Simulation summary

| compound | symmetry | case | measured | method | remark | result |
|---|---|---|---|---|---|---|
| SnZr₂SSe₅ | Cm, No. 8 | ε_biax = +1.6% in the (001) plane | - | r2SCANh | - | calculated lowest direct bandgap 0.979 eV |
| Cr₂Ta₃ | I4/mmm, No. 139 | (001) in-plane biaxial strain of +3.6%, no out-of-plane cell relaxation | - | r2SCAN | - | density of electronic states g(E) within roughly 0.2 eV on either side of the Fermi level 1.210 states/eV per atom; E_strained − E_unstrained 58.12 meV/atom; mean in-plane stress (negative in compression) 15.52 GPa |
| NbSn2Se2Te4 | P3m1 | - | - | optPBE-vdW | - | atomic volume 29.2 Å³ per atom |
| Mo6Co7 | R-3m | - | - | r2SCAN | - | net magnetic moment μ 0.88 μ_B/atom |
| Ru₂PuSi₂ | Fmmm, No. 69 | ε_biax = +1.2% in the (001) plane | - | MVS | not the ground state | net magnetic moment μ 0.00 μ_B/atom |
| Cu₃Au₂Ca₂ | C2/m, No. 12 | +2.4% uniaxial deformation along [001], cell otherwise fixed | - | r2SCAN | - | average nearest-neighbor distance 2.694 Å; smallest first-neighbour distance of copper 2.532 Å; distance from copper to the furthest atom in its first coordination sphere 3.192 Å |
| Sn₂WS₄Se₂ | P1, No. 1 | ordered variant in P1 | - | TM | doubtful: the gap is so narrow that the bands may be crossed or inverted | calculated VBM–CBM gap 0.08 eV |
| WNbTa₆C₄N₄ | Fmm2, No. 42 | [010] axis strained uniaxially by -1% | - | PET-OMat-S (machine-learned potential) | - | atomic volume 11.1 Å³ per atom |
| Y2MnS4 | Fd-3m | +2% uniaxial strain along [001] | - | PBEsol | - | CBM effective mass 0.23 m₀ |
| Al₂AgNi | Imm2, No. 44 | - | - | PBEsol | - | atomic volume 14.1 Å³ per atom |
| V₅Se₂S₂ | C2/m, No. 12 | ε_biax = +1.2% in the (001) plane | - | PBEsol+DMFT | - | largest long-lived d-shell local moment in the paramagnetic state 0.344 Bohr magnetons; maximum short-time (τ = 0) d-shell moment 1.912 Bohr magnetons; quasiparticle mass enhancement factor m*/m_b 1.377 |
| H3S2 | P1 | - | - | TASK | - | calculated lowest direct bandgap 4.580 eV |
| Ga₂In₃Sb₅ | C2/m, No. 12 | - | - | r2SCAN | - | atomic volume 26.4 Å³ per atom |
| In₄Ag₃Ni₅ | P3m1, No. 156 | - | - | PET-OMat-S (machine-learned potential) | - | atomic volume 15.9 Å³ per atom |
| ZrHfCd₂N₄ | P2/m, No. 10 | - | - | HISS+SOC | - | θ_D^el 429.0 K |
| Pd₂RhFe | P4/mmm, No. 123 | cell parameters taken from FeRhNi₂ | - | HSE06 | - | density of electronic states g(E) within roughly 0.2 eV on either side of the Fermi level 0.308 states/eV per atom; DOS spin polarization near E_F -2.35 %; largest local spin magnetic moment μ_spin 3.453 Bohr magnetons |
| PbZrP2O8 | C2/m | - | - | SevenNet-0 (machine-learned potential) | - | atomic volume 14.8 Å³ per atom |
| Pt | R-3m | -2% biaxial strain in the (0001) plane | unstrained Pt (Fm-3m): volume = 15.09 Å³/atom (diffraction) | r2SCAN | - | atomic volume 15.1 Å³ per atom |
| Pb5STe4 | Imm2 | - | - | PBEsol | - | CBM effective mass 0.58 m₀ |
| PdPtCaGe₂ | I4̄m2, No. 119 | cell parameters taken from CaCoPdGe₂ | - | r2SCAN | - | density of electronic states g(E) within roughly 0.2 eV on either side of the Fermi level 0.514 states/eV per atom |
| CoFe₃Nb₂ | P6₃/mmc, No. 194 | - | - | PBEsol | - | density of electronic states g(E) within roughly 0.4 eV on either side of the Fermi level 1.306 states/eV per atom; DOS spin polarization near E_F 7.37 %; largest local spin magnetic moment μ_spin 0.963 Bohr magnetons |
| Cr₄Mo₂NbZrC₄ | I4mm, No. 107 | - | - | LDA | - | density of electronic states g(E) within roughly 0.4 eV on either side of the Fermi level 0.652 states/eV per atom |
| Fe2Co3Mn4 | C2/m | - | - | SevenNet-0 (machine-learned potential) | - | lowest ω_opt(Γ) (< 0 if imaginary) 90.62 1/cm |
| Cd₂HgS₂Se | P3m1, No. 156 | - | - | PBEsol | without LO-TO splitting | highest Γ-point phonon frequency 281 1/cm |